DFT results

HSE06 run on Sr₃Ga₂O₆ (#139), (101) slab, 11.3 Å thick film finished: ionization potential = 5.7 eV
BEEF-vdW run on Sc5SnBi4 (I4/m), (110) surface, 6.6 Å film finished: work function = 4.5 eV
GGA-PBEsol run on GdFe₂B₂ (#139), (100) slab, 3.6 Å thick film finished: density of states within about 0.2 eV of the Fermi level = 0.688 states/eV per atom, spin polarisation near the Fermi level = -31.20 %, largest spin moment on one atom = 6.802 μB
r²SCAN run on Al₇P₂As₃Sb₂ (#160), neutral arsenic-site vacancy (site 3 of 3), 56-atom supercell finished: mean outward shift of the defect site's first shell of neighbours = -0.184 Å, largest shift of a host atom = 0.457 Å
optB88-vdW run on Pd3Ni5Ge4 (Pm), Pt substituting for Pd (site 1 of 3), 1 in 6 (remark: doubtful: it includes the strain energy of another functional's geometry) finished: substitution energy = 0.1 eV
TM run on Ba2LiAg3In2Ge2 (Pmm2) finished: reflectance at 589 nm = 53.15 %, refractive index at 589 nm = 1.810, extinction coefficient at 589 nm = 2.749, refractive index at 193 nm = 0.902, extinction coefficient at 193 nm = 1.616
GGA-PBEsol run on Ag2Cu3 (P42/m), Cd substituting for Cu (next to 6 Ag and 6 Cu), 1 in 18 finished: density of states within about 0.4 eV of the Fermi level = 0.288 states/eV per atom
LDA run on La2YLuO4Te2 (Amm2) finished: volume = 19 Å³ per atom
r²SCAN run on Hf₃Cr₂N₅ (#139) finished: density of states within about 0.2 eV of the Fermi level = 0.297 states/eV per atom, spin polarisation near the Fermi level = 28.21 %, largest spin moment on one atom = 2.891 μB
EAM (force field) run on Pt₅PdCo₆ (#71) finished: volume = 13 Å³ per atom
GGA-PBEsol run on anti-Ruddlesden-Popper Na₄OI₂ finished: theoretical smallest direct gap = 2.322 eV
GGA-PBEsol run on CePtZn (#62) finished: lattice constant a = 6.778 Å, lattice constant b = 4.318 Å, lattice constant c = 7.941 Å, density = 11.45 g/cm³, mean distance to the nearest neighbour = 2.723 Å, shortest distance between two atoms = 2.651 Å [lab value: a = 7.08, b = 4.364, c = 8.108 Å (polycrystal, Guinier X-ray powder diffraction, on the paper's own axes)]
HSEsol run on ordered Ga₀.₆Al₀.₄P (#44), (010) slab, 9.6 Å thick film finished: electron affinity = 4.5 eV
HISS run on Ta2SnO6 (C2/m), (010) surface, 3.8 Å film finished: theoretical smallest direct gap = 3.382 eV
r²SCAN run on GaAlSSe₂ (#9), (010) slab, 5.7 Å thick film finished: ionization potential = 6.2 eV
HSE06 run on MgY₃Zn₄ (#166), neutral yttrium on the magnesium site, 32-atom cell, μ_i = μ_i(pure element) (remark: doubtful: it includes the strain energy of another functional's geometry) finished: defect formation energy = -0.1 eV